DFT results

- ordered In0.25Ga0.75As [Pm]: r²SCAN+SOC volume 24.1 Å³ per atom
- CdBeGe2As4 [I-4], +2% strain applied along the [001] axis: DFT-HSE06 mean transverse strain -0.600 %
- strontium platinum germanide (SrPtGe3) [I4mm], +1.2% strain applied along the [001] axis: PET-MAD-S 1.6 (machine-learned potential) volume 20.8 Å³ per atom
- HfRu3B [Pm-3m]: SevenNet-l3i5 (machine-learned potential) (remark: without LO-TO splitting) highest zone-center phonon frequency 590 cm⁻¹
- ordered Mg0.75Zn0.25O [P4/nmm], biaxially strained by -0.75% in the (001) plane: DFT-PBEsol calculated band gap 2.51 eV
- orthorhombic VInO4, +1.5% (100) biaxial strain, out-of-plane dimension fixed: DFT-PBEsol energy relative to the unstrained cell 2.961 meV/atom, mean in-plane stress, positive in tension 2.274 GPa
- Y-Ga compound YGa2 [Cmcm], in the ScGa2 lattice: DFT-PBEsol mean distance to the nearest neighbour 2.776 Å, mean distance from the Y site to its 12 nearest neighbours 2.964 Å
- V2HfS3Se3 [P3m1]: r²SCAN+D3(BJ) volume 20.6 Å³ per atom
- tantalum boride (TaB3) [C2/m]: r²SCAN+rVV10 density of states within about 0.2 eV of the Fermi level 0.156 states/eV per atom
- yttrium manganese ruthenium silicide (Y2MnRu3Si4) [C222]: DFT-PBEsol (remark: doubtful: it relaxed to a cell whose proportions differ from the given one's by over 8%) formation energy -0.85 eV per atom
- CsCl-type RuSi, +1.12% shear deformation between [110] and [001]: DFT-HSE06 calculated band gap 0.00 eV [observed: unstrained RuSi (P213): band gap = 0.31 eV (activated resistivity)]
- marshite (CuI): PBEsol+SOC formation energy -0.26 eV per atom [observed: formation enthalpy = -67.8 kJ/mol, or -0.351 eV/atom (298.15 K)]